| compound | symmetry | case | functional | volume [A^3/atom] | measured |
|---|---|---|---|---|---|
| Y₃Au₃Ag₃Al₂Ga | Imm2 | uniaxial strain ε = +1.2% along [001] | DFT (PBEsol) | 19 | - |
| Sc₂PdSi₂ | P4/mbm | - | PET-OMAD-S (machine-learned potential) | 17 | - |
| HfAuZn₄ | P6/mmm | - | r2SCAN+SOC | 16 | - |
| TaSi₃CGe₃ | Pmm2 | - | GFN1-xTB (tight binding) | 19 | - |
| YAuSi | P6₃mc | - | AM05 | 20 | volume 20.03 Å³/atom (diffraction) |
| ordered Hf₀.₅Ti₀.₅O₂ | P2₁/m | - | PET-MAD-S 1.6 (machine-learned potential) | 18 | - |
| SnGe₅ | Imm2 | biaxial ε_∥ = +4.5%, (010) plane | GFN1-xTB (tight binding) | 27 | - |
| PTeSe | C2/m | - | r2SCAN meta-GGA | 26 | - |
| Mg₃AsCl₃ | Pm-3m | - | N12 | 20 | - |
| InBiS2 | C2/m | at 8 GPa | HSE06 hybrid DFT | 23 | - |
| CaFe₂SiP | I4mm | - | HSE06 hybrid DFT | 15 | - |
| MgMoN2 | P63/mmc | -1% uniaxial strain along [0001] | r2SCAN meta-GGA | 10 | unstrained MgMoN2 (P63/mmc): volume 9.68 Å³/atom (298 K, diffraction) |
| ZnS | P3m1 | biaxial ε_∥ = +0.8%, (0001) plane | SevenNet-l3i5 (machine-learned potential) | 20 | unstrained ZnS (P63mc): volume 19.81 Å³/atom (diffraction) |
| zinc-blende ZnTe | - | under 4 GPa pressure | AFQMC | 27 | ZnTe (F-43m) at ambient pressure: volume 28.22 Å³/atom (diffraction) |
| PtAu₃ | Pmm2 | - | r2SCAN meta-GGA | 17 | - |
| B₃P₂Bi | P3m1 | - | r2SCAN meta-GGA | 14 | - |